First-principles data

r2SCAN gives SnGe₂ (#194) a volume of 22 Å^3/atom.
r2SCAN+rVV10 gives Y₂RuO₇ (#4) a volume of 14 Å^3/atom.
r2SCAN+U gives FeMoF6 (P2/c) a volume of 13 Å^3/atom.
r2SCAN predicts that NiNb₂N₄ (#13) has a volume of 12 Å^3/atom.
r2SCAN+rVV10 predicts that silicon(IV) oxide (#122) has a volume of 14 Å^3/atom. In experiments on SiO2 (P3221), the volume is 12.56 Å³/atom (diffraction).
r2SCAN gives Mo₅N₄ (#162) a volume of 11 Å^3/atom.
r2SCAN+rVV10 predicts that indium(II) selenide (#148) has a volume of 35 Å^3/atom.
r2SCAN+U predicts that CaCuO₂ (#141) has a volume of 11 Å^3/atom.